First-principles data

r2SCAN gives orthorhombic silver indium diselenide a V/N of 28.1 Å3/atom. Measurements on AgInSe2 (I-42d) find a volume of 27.00 Å³/atom (diffraction).
r2SCAN gives Ir3Co5Ti8 [I4/mmm, tetragonal] a mass per unit volume of 9.274 g/cm^3, a mean nearest-neighbour (NN) spacing of 2.609 Å, an a-axis lattice constant of 8.631 Å, a unit-cell parameter c of 6.030 Å, an average nearest-neighbor distance around Ir (CN = 12) of 2.774 Å and an average nearest-neighbor distance around Co (CN = 12) of 2.761 Å.